Computed values

crystal; symmetry; case; functional; remark; volume [Å³ per atom]; expt.
ordered CoGa0.5Al0.5; P4/mmm, No. 123; -; optB88-vdW; -; 11.9; -
Sr2Sb2O2S3; C2/m, No. 12; -2.4% (001) biaxial strain; r2SCAN+rVV10; -; 20.8; -
BaCaFe; P21/m; -; DFT-r2SCAN; -; 38.0; -
InGaAlAs3; Cc, No. 9; -; DFT-r2SCAN; -; 24.5; -
Sc3In2YN6; P2/m, No. 10; -; DFT-PBEsol; -; 12.2; -
ZrTiZn; I4mm, No. 107; -; PET-MAD-S 1.6 (machine-learned potential); -; 18.3; -
K2Au2Se3S; Amm2; -; SevenNet-0 (machine-learned potential); -; 28.2; -
TiCo2In; Fm-3m, No. 225; -; MS1; doubtful; 14.0; -
TaF4; I4/mmm, No. 139; -3% (001) biaxial strain; HSE06+D3(BJ); -; 12.6; -
Ti2Ru3Sb2; R3m, No. 160; -; DFT-HSE06; -; 16.5; -
RuCu; Pmma, No. 51; -; DFT-PBEsol; -; 12.6; -
Na2CdSnS4; I-4, No. 82; -; DFT-r2SCAN; -; 26.7; -
Cu2ZnGeSe4; I-4; -; SevenNet-l3i5 (machine-learned potential); -; 22.5; Cu2ZnGeSe4 (I-42m): volume = 21.73 Å³/atom (diffraction)
CrAs2; C2/m; +4.5% uniaxial strain along [001]; DFT-HSE06; -; 15.1; -
Ba2Ca2Ag4AsP3; Cm; -; PET-MAD-S 1.6 (machine-learned potential); -; 23.7; -
ordered KIn0.5Ga0.5H2; Amm2, No. 38; -; MACE-MPA-0 (machine-learned potential); -; 20.7; -
Ag4CuAu3Bi4; I-42m; -; HISS; -; 22.0; -
CdZn2S3; P3m1; +0.8% biaxial strain in the (11-20) plane; DFT-PBEsol; -; 21.2; -
ordered MoSSe0.5Te0.5; Cm, No. 8; -1% (100) biaxial strain; r2SCAN+D3(BJ); -; 19.9; -
Pb2SrS3; P-3m1, No. 164; -; DFT-PBEsol; -; 26.1; -
NiCo; Pm-3m, No. 221; -; HISS; -; 11.5; -
Sc2IrGa; Fm-3m; -; PET-OMAD-S (machine-learned potential); -; 17.1; -
AgInSe2; R-3m; -1.5% biaxial strain in the (11-20) plane; MACE-MPA-0 (machine-learned potential); -; 22.7; unstrained AgInSe2 (I-42d): volume = 27.00 Å³/atom (diffraction)
Mg2AuCu3; R-3m, No. 166; -; LAK; -; 15.8; -
Mg3Hf4Zr2; P-1, No. 2; -; r2SCAN+SOC; -; 22.8; -
Mg3SSe2; Immm, No. 71; -; PET-MAD-S 1.6 (machine-learned potential); -; 19.6; -
MoZn2Al; P4/mmm, No. 123; -; DFT-HSE06; -; 14.4; -
ordered Cr4Al0.5In0.5; P-1, No. 2; -; DFT-HSE06; "not the ground state; doubtful"; 12.3; -
InAl2NP2; I-4m2, No. 119; -; DFT-PBEsol; -; 17.6; -
RuZn2Pd; Cmmm, No. 65; -; PET-MAD-S 1.6 (machine-learned potential); -; 13.6; -
KSc2F7; Cmmm, No. 65; -; DFT-PBEsol; -; 13.9; -
NaSc2BiO6; R3; at 4 GPa; SevenNet-0 (machine-learned potential); -; 12.7; -